First-principles data

diamond cubic Si (at 2 GPa) was studied in PBE, where its average volume per atom equals 20.0 Å3/atom. Experimentally, Si (Fd-3m) at ambient pressure has a volume of 20.02 Å³/atom (diffraction).
SnGe3O8 (space group Immm, orthorhombic) was studied in rigid-ion Morse (force field), where its average volume per atom equals 10.0 Å3/atom.
intermetallic BaMg4 (space group I4/mmm, tetragonal) was studied in MACE-MPA-0 (machine-learned potential), where its average volume per atom equals 32.1 Å3/atom.
Within PBEsol, HgCdSSe (space group P3m1, trigonal) is found to have an average volume per atom of 26.9 Å3/atom.